DFT results

Compound  Symmetry  System  Method  Remark  Result  observed
Ba4AuCrO6  Cmcm  -  PBE+U  -  highest spin magnetic moment among all atomic sites 2.880 Bohr magnetons  -
Cu2TiSnO6  R3  -  DFT-LDA  -  highest spin magnetic moment among all atomic sites 0.625 Bohr magnetons  -
Ba2SrMn3O9  P63/mmc  -  DFT (r2SCAN)  -  highest spin magnetic moment among all atomic sites 2.770 Bohr magnetons  -
Eu2Sc2Pt7Si2  Pbam  -  PBE+U  -  highest spin magnetic moment among all atomic sites 6.680 Bohr magnetons  -
Rb2MnSe2 (rubidium manganese selenide)  Ibam  -  DFT (PBE)  -  highest spin magnetic moment among all atomic sites 4.136 Bohr magnetons  -
V2ZrSSe5  P3m1  -  hybrid DFT (HSE06)  -  highest spin magnetic moment among all atomic sites 1.394 Bohr magnetons  -
CuCrS2 (copper chromium sulfide)  R3m  (0001) biaxial strain, ε = +1%  DFT (PBEsol)  -  highest spin magnetic moment among all atomic sites 2.619 Bohr magnetons; energy relative to the unstrained structure 1.253 meV per atom  unstrained CuCrS2 (R3m): ordered moment = 2.37 μB (for Cr, by neutron diffraction)
Ca2TiVO6  P4/mmm  at 6 GPa  DFT (PBEsol)  doubtful  highest spin magnetic moment among all atomic sites 0.258 Bohr magnetons  -
TiPdAl2  Fm-3m  at 4.5 GPa  DFT (r2SCAN)  doubtful  highest spin magnetic moment among all atomic sites 1.403 Bohr magnetons  -
L10 AuNi  -  FM ordering  DFT (PBE)  -  highest spin magnetic moment among all atomic sites 0.339 Bohr magnetons  -
ZnCdCu2F8 (zinc cadmium copper fluoride)  Cccm  -  DFT (r2SCAN)  -  highest spin magnetic moment among all atomic sites 0.769 Bohr magnetons  -
Ce2SnS5 (cerium tin sulfide)  Pbam  +1% equibiaxial strain in (100), other strain components zero  DFT-LDA  -  highest spin magnetic moment among all atomic sites 0.626 Bohr magnetons; energy relative to the unstrained structure 2.233 meV per atom; average of the two in-plane principal stresses (tension taken as positive) 1.966 GPa  unstrained Ce2SnS5 (Pbam): ordered moment = 1.15 μB (for Ce, in the basal plane, 1.8 K, SQUID magnetometry)